Simulation summary

| Formula | Space group | Case | Functional | Remark | Result | experiment |
|---|---|---|---|---|---|---|
| C4H12I4N2 | P-1 | at 9 GPa | rVV10 | - | mean atomic volume 11 Å3/atom | C4H12I4N2 (P-1) at ambient pressure: volume 14.74 Å³/atom (295 K, diffraction) |
| Pt5CuAl4 | P4/mmm | - | PBEsol | - | near-Fermi-level density of states (DOS, window half-width ≈ 0.2 eV) 0.275 states/eV per atom | - |
| FePtNi3 | Imm2 | - | EAM (force field) | without LO-TO splitting | highest-frequency Γ mode without LO–TO splitting 295 cm^-1 | - |
| InAl5As5Sb | Cm | - | MACE-MPA-0 (machine-learned potential) | - | lowest zone-center optical phonon frequency (negative if imaginary) 54.55 cm^-1 | - |
| LiZrRhPb | F-43m | - | HSE06 | - | a-axis lattice constant 6.493 Å; mass density 9.907 g cm⁻³; mean nearest-neighbour distance 2.812 Å | - |
| TiNb5Ge3 | R3 | - | HSE06 | - | computed band gap 0.0 eV | - |
| Zr2WTi2C5 | R-3m | at 12 GPa | r²SCAN | - | near-Fermi-level density of states (DOS, window half-width ≈ 0.4 eV) 0.222 states/eV per atom | - |
| Ga5Al3Te3Se5 | P3m1 | - | MVS | - | m_h* (harmonic average over directions) 0.343 m_e | - |
| C2N2Te | Cmce | - | r2SCAN+D4 | - | heat of formation 0.7 eV per atom | - |
| SrPdAs | P-6m2 | on the lattice of BaPdAs | r²SCAN | - | elastic Debye temperature θ_D 227.8 K | - |
| Ca3V2O7 | I4/mmm | - | PET-OMat-S (machine-learned potential) | - | mean atomic volume 12 Å3/atom | - |
| Sr3C | Cmme | on the lattice of Ba3C | r2SCAN+SOC | - | near-Fermi-level density of states (DOS, window half-width ≈ 0.2 eV) 1.060 states/eV per atom | - |